First-principles data

Within vdW-DF2, C15 TaV2 in Fd-3m is found to have a volume per atom of 15.8 Å³/atom. In experiments on it, the volume is 15.29 Å³/atom (diffraction).

BaV2O5(SeO3) in Pnma was studied in vdW-DF2, where its volume per atom equals 15.2 Å³/atom. Experiment gives BaV2O5(SeO3) (Pnma) a volume of 14.02 Å³/atom (296 K, diffraction).

Within MS2, L12 ThRh3 is found to have a volume per atom of 16.9 Å³/atom. Measurements on ThRh3 (Pm-3m) find a volume of 18.17 Å³/atom (diffraction).

K3B6O10Br in R3m was studied in BLYP, where its volume per atom equals 14.0 Å³/atom. Measurements on it find a volume of 13.12 Å³/atom (296 K, diffraction).

Within PBE0, ThSi2-type BaGe2 in I41/amd is found to have a volume per atom of 28.1 Å³/atom. Experimentally, it has a volume of 27.93 Å³/atom (diffraction).

Within PBEsol, NaCl-type gadolinium(III) nitride is found to have a volume per atom of 14.9 Å³/atom. Experiment gives it a volume of 15.62 Å³/atom (diffraction).

Within r2SCAN+D4, cesium copper sulfide (CsCuS6) in P-1 is found to have a volume per atom of 25.2 Å³/atom. In the lab, it shows a volume of 25.24 Å³/atom (diffraction).

barium gadolinium indium selenide (Ba2GdInSe5) in Cmc2_1 was studied in r2SCANh, where its volume per atom equals 30.6 Å³/atom. Experimentally, Ba2GdInSe5 (Cmc21) has a volume of 29.57 Å³/atom (153 K, diffraction).

Within r2SCAN, pyrite-type silicon diarsenide is found to have a volume per atom of 18.5 Å³/atom. Measurements on it find a volume of 18.21 Å³/atom (diffraction).

SmCrO3 in Pnma was studied in BEEF-vdW, where its volume per atom equals 11.7 Å³/atom. When SmCrO3 (Pm-3m) is measured, the volume is 11.50 Å³/atom (diffraction).

intermetallic WAl4 in Cm was studied in optB88-vdW, where its volume per atom equals 16.2 Å³/atom.

Within AM05, TlAgSe2 in P-31m is found to have a volume per atom of 27.7 Å³/atom. In the lab, TlAgSe2 (P-31m) shows a volume of 28.01 Å³/atom (diffraction).

intermetallic Ti2Ag in I4/mmm was studied in rev-vdW-DF2, where its volume per atom equals 16.9 Å³/atom.

Within PBE+D3, HgCdSBr in Cmmm is found to have a volume per atom of 27.0 Å³/atom.

rock-salt KCl in Fm-3m was studied in HSEsol, where its volume per atom equals 30.4 Å³/atom. In the lab, it shows a volume of 31.15 Å³/atom (diffraction).

L12 TaRh3 in Pm-3m was studied in HSE06, where its volume per atom equals 14.2 Å³/atom. Experimentally, it has a volume of 14.38 Å³/atom (diffraction).

Within AM05, cubic Laves phase HoRh2 is found to have a volume per atom of 16.9 Å³/atom. Experiment gives it a volume of 17.06 Å³/atom (diffraction).

Within HSEsol, BaGa2Ge2O8 in P2_1/c is found to have a volume per atom of 15.4 Å³/atom. Experimentally, BaGa2Ge2O8 (P21/c) has a volume of 15.61 Å³/atom (diffraction).

barium indium selenide (Ba2In2Se5) in Pbca was studied in HSEsol, where its volume per atom equals 30.2 Å³/atom. When it is measured, the volume is 30.57 Å³/atom (diffraction).

Within HSE06+D3, rubidium copper vanadium sulfide (RbCu2VS4) in Ama2 is found to have a volume per atom of 21.4 Å³/atom. In the lab, it shows a volume of 22.71 Å³/atom (293 K, diffraction).

Within r2SCAN+D4, xenotime yttrium(III) phosphate in I4_1/amd is found to have a volume per atom of 11.9 Å³/atom. In experiments on it, the volume is 11.94 Å³/atom (diffraction).

Within revPBE+D3, zirconium nickel stannide half-Heusler is found to have a volume per atom of 18.5 Å³/atom. In experiments on it, the volume is 19.04 Å³/atom (diffraction).

cubic cobaltous oxide in Fm-3m was studied in r2SCAN+D4, where its volume per atom equals 9.4 Å³/atom. As measured, CoO (Fm-3m) has a volume of 9.71 Å³/atom (diffraction).

Within PBE+D3, PdTe2 in P-3m1 is found to have a volume per atom of 23.9 Å³/atom. Experiment gives PdTe2 (P-3m1) a volume of 23.90 Å³/atom (113 K, diffraction).